Simulation summary

Compound & Symmetry & measured & Theory & Remark & Bulk modulus [GPa] \\
\hline
LaYAlScO$_6$ & R3, #146 & - & PW91 & - & 122 \\
TiMoCu$_2$ & P4mm, #99 & - & SevenNet-0 (machine-learned potential) & doubtful: it relaxed to a cell whose proportions differ from the given one's by over 8% & 183 \\
CsCl-type AuZn & - & bulk modulus = 138.4 GPa (single crystal, from measured elastic constants) & LDA & - & 163 \\
B1 rubidium fluoride & - & bulk modulus = 26.2 GPa (rocksalt, 293 K) & r²SCAN & - & 32 \\
Al$_3$As$_2$Sb & Imm2, #44 & - & PBE & - & 60 \\
Heusler YCu2In & Fm-3m & - & SevenNet-l3i5 (machine-learned potential) & - & 85 \\
ordered Ge$_{0.75}$Sn$_{0.25}$ & P$\bar{4}$m2, #115 & - & PBE & - & 51 \\
silicon-II & - & Si (cubic diamond, Fd-3m): bulk modulus = 98 GPa (298 K) & PET-OMAD-S (machine-learned potential) & - & 112 \\
CoNi$_3$SiGe$_3$ & Pm, #6 & - & MACE-MPA-0 (machine-learned potential) & - & 143 \\
Zr$_2$GeO$_6$ & P$\bar{3}$m1, #164 & - & SevenNet-0 (machine-learned potential) & - & 203 \\
In$_4$P$_2$AsSb & R3m, #160 & - & MACE-MPA-0 (machine-learned potential) & - & 53 \\
ordered Sc$_{0.75}$Al$_{0.25}$N & Pm$\bar{3}$m, #221 & - & LDA & - & 229 \\
Ti$_2$Pt$_2$SiGe & P$\bar{4}$m2, #115 & - & r²SCAN & - & 173 \\
Mg5HgSe2Te4 & P3m1 & - & PBE & - & 37 \\
BaMg$_4$Si$_3$ & P4/mmm, #123 & - & SevenNet-l3i5 (machine-learned potential) & - & 51 \\
manganese & Fm$\bar{3}$m, #225 & Mn (I-43m): bulk modulus = 131 GPa (powder, X-ray diffraction in a diamond anvil cell to 42 GPa) & PBE+rVV10L & doubtful & 291 \\
chalcopyrite silver gallium telluride & - & bulk modulus = 41.21 GPa (powder) & PET-OMat-S (machine-learned potential) & - & 40 \\
Mn$_6$SSe$_4$Te & P3m1, #156 & - & PET-OMat-S (machine-learned potential) & - & 44 \\
ordered Sn$_{0.1}$Si$_{0.4}$Ge$_{0.5}$ & R3m, #160 & - & MACE-MPA-0 (machine-learned potential) & - & 74 \\
ZnCd$_2$Se$_2$Te & P3m1, #156 & - & PBE & - & 44 \\
Pd$_2$CuBi & P$\bar{6}$m2, #187 & - & PET-MAD-S 1.6 (machine-learned potential) & - & 108 \\
KLaHf$_2$O$_6$ & Pmm2, #25 & - & PET-OMat-S (machine-learned potential) & - & 145 \\
LaSi2TaO8 & I-4m2 & - & MACE-MPA-0 (machine-learned potential) & - & 179 \\
Na$_2$VNbO$_6$ & Fm$\bar{3}$m, #225 & - & PBEsol & - & 195 \\